When Au₄In [I4/m, #87] is calculated with PBEsol, the volume is 18 Å³ per atom.
We ran PBEsol on CuIn2PSe2 [I-4m2] (remark: without LO-TO splitting) and found that its highest zone-center phonon frequency is 310 cm⁻¹.
When Pb₃TaTi₂O₉ [P3̄m1, #164] is calculated with r²SCAN, the volume is 13 Å³ per atom.
When Sc₄SbTe₃ [Pmm2, #25] is calculated with MACE-MPA-0 (machine-learned potential), the volume is 26 Å³ per atom.
When MgZr₃C [Pm3̄m, #221] is calculated with HSE06, the density of states within about 0.2 eV of the Fermi level is 0.372 states/eV per atom.
We ran PBEsol on Al₂Se₃S₂ [Cm, #8] ([010] axis strained uniaxially by +1%) and found that its volume is 22 Å³ per atom.
When C15H26O3S [P1] is calculated with HSE06+D3(BJ), the theoretical smallest direct gap is 5.815 eV and the hole mass (harmonic mean over directions) is 4.335 m_e.
When Hf₃Zr₃PtSb₂ [P6̄2m, #189] is calculated with r²SCAN, the density of states within about 0.2 eV of the Fermi level is 0.558 states/eV per atom.
We ran optPBE-vdW on BaCa2ScO4F [I4/mcm] and found that its theoretical smallest direct gap is 4.190 eV.
When V₃Rh₃Co₂ [Immm, #71] is calculated with N12, the density of states within about 0.2 eV of the Fermi level is 1.165 states/eV per atom, the spin polarisation near the Fermi level is 2.21 % and the largest spin moment on one atom is 0.467 μB.
Experiment gives unstrained In2O3 (Ia-3) a band gap of 2.61 eV. When In₂O₃ [Cmc2₁, #36] (-1.5% (001) biaxial strain) is calculated with HSE06, the theoretical band gap is 2.8 eV.
Measurements on TaSe2 (P63/mmc) at ambient pressure find a band gap of 0 eV (a metal, no gap). When 6R-TaSe2 [R3m] (at 4.5 GPa) is calculated with HSE06+D3(BJ), the theoretical band gap is 0.0 eV.
When Ti2InGe [P4/mmm] is calculated with r²SCAN, the volume is 17 Å³ per atom.
We ran LDA on FeC₄O₄ [Ibam, #72] (remark: doubtful) and found that its hole mass (harmonic mean over directions) is 3.746 m_e.
When CuAl₅ [P3̄m1, #164] is calculated with LDA, the density of states within about 0.2 eV of the Fermi level is 0.406 states/eV per atom.
When CdGa₄P₄S [R3m, #160] (+1.5% (101̄0) biaxial strain) is calculated with HSE06, the theoretical band gap is 2.1 eV.
Measurements on ZrGeO4 (I41/a) find a bulk modulus of 238 GPa (high-pressure angle-dispersive powder X-ray diffraction). We ran PBEsol on ZrGeO₄ [I4̄m2, #119] and found that its bulk modulus is 180 GPa.
When NiMoCl₆ [R3̄, #148] is calculated with HSE06, the net magnetic moment is 0.0 μB per atom.
We ran HSE06 on SrLu₂HfO₆ [R3̄, #148] (-2% (0001) biaxial strain) and found that its theoretical smallest direct gap is 6.136 eV, its hole mass (harmonic mean over directions) is 3.008 m_e, its energy relative to the unstrained cell is 12.48 meV/atom and its mean in-plane stress, positive in tension is -6.724 GPa.
We ran evGW0@r2SCAN on Ba3ZrTi2O9 [Amm2] and found that its theoretical smallest direct gap is 4.053 eV.
When Lu4SnSiS2 [I-4m2] (on the lattice of Y4SnSiS2) is calculated with HSE06, the theoretical band gap is 0.0 eV.
When ordered FeCo₂Al₀.₅In₀.₅ [P4/nmm, #129] is calculated with MS-PBEl, the density of states within about 0.4 eV of the Fermi level is 0.490 states/eV per atom, the spin polarisation near the Fermi level is -10.96 % and the largest spin moment on one atom is 2.905 μB.
When Cu₂HPSe₄ [P1, #1] is calculated with r²SCAN, the formation energy is -0.1 eV per atom.
We ran HSE06 on MnCo₄Ge₆ [I4̄2m, #121] and found that its formation energy is 0.0 eV per atom.
In the lab, unstrained Kr (solid, Fm-3m) shows an electron mass of 0.5 m_e (from Wannier series of methyl iodide impurity, impurity absorption spectra). We ran HSE06+D3 on Kr [P6₃/mmc, #194] (uniaxial [11̄00] strain of +2%, laterally clamped) and found that its mean electron effective mass is 0.53 electron masses.
We ran r²SCAN on Hf₃SiC [Cmcm, #63] (-2.4% (001) biaxial strain) and found that its lattice constant a is 3.337 Å, its lattice constant b is 10.77 Å, its lattice constant c is 8.802 Å, its density is 12.08 g/cm³, its mean distance to the nearest neighbour is 2.340 Å and its shortest distance from Hf to its first shell of neighbours is 2.245 Å.
We ran MACE-MPA-0 (machine-learned potential) on Ca₂CoOsO₆ [I4/m, #87] and found that its lowest optical phonon at the zone centre (negative if imaginary) is -132.9 cm⁻¹.
We ran HSE06 on Cs₂Rb₂KCuSb₂ [R3̄m, #166] (+2% equibiaxial strain in (101̄0), other strain components zero) and found that its theoretical smallest direct gap is 1.260 eV, its energy relative to the unstrained cell is 3.413 meV/atom and its mean in-plane stress, positive in tension is 0.647 GPa.
When VFe2Al [Fm-3m] (+1% biaxial strain in the (001) plane, other dimensions held) is calculated with PET-OMat-S (machine-learned potential) (remark: without LO-TO splitting), the highest zone-center phonon frequency is 369 cm⁻¹.
When Mg₃LaZr₂ [P4/mmm, #123] is calculated with rVV10, the formation energy is 0.1 eV per atom.
When In₆Te₂Se₃S [P3m1, #156] is calculated with SevenNet-0+D3(BJ) (machine-learned potential) (remark: without LO-TO splitting), the highest zone-center phonon frequency is 236 cm⁻¹.
Measurements on InAs (F-43m) at ambient pressure find a volume of 27.79 Å³/atom (diffraction). When rock salt InAs [Fm3̄m, #225] (under 1 GPa pressure) is calculated with MACE-MPA-0 (machine-learned potential), the volume is 23 Å³ per atom.